Simulation summary

Calculations on a Br-for-S substitution (next to 3 Ga and 1 Li) in LiGaS2 in #160 (dopant: Br, 12.5%) with DFT (PBE) yield a computed widest gap near the Fermi level of 0.509 eV and a computed gap between filled and empty levels of 0.000 eV. When undoped LiGaS2 (Pna21) is measured, the band gap is 3.93 eV (300 K, optical absorption).

With DFT (PBEsol), we obtain for TiO2-II in Pbcn a volume of 10.2 Å³ per atom. When TiO2 (P42/mnm) is measured, the volume is 10.40 Å³/atom (diffraction).

With DFT (PBEsol), we obtain for the (110) surface of 3C-SiC in F-43m (10.8 Å film, hydrogen-capped) an electron affinity of 3.40 eV.

With PET-OMat-S+D3(BJ) (machine-learned potential), we obtain for K2Na2H4SeS3 in #8 a transverse speed of sound in a polycrystal of 1.671 km/s and an elastic Debye temperature of 206.1 K.

With EAM (force field), we obtain for the (010) surface of TaW2Mo in Cmm2 (11.3 Å film) a surface energy of 2.33 J/m².

With HSE03, we obtain for Ga3PAs2 in #44 a computed smallest direct gap of 1.676 eV.

With DFT (PBE), we obtain for the (10-10) surface of LaPd2In in #194 (8.0 Å thick film) a density of states within about 0.2 eV of the Fermi level of 0.667 states/eV per atom.

With r2SCAN+D3(BJ), we obtain for a N-for-O substitution in K2TaSbO6 in #225 (substitution level 1/24) a net spin moment of the cell of 1 μB and a largest spin moment on one atom of 0.592 μB.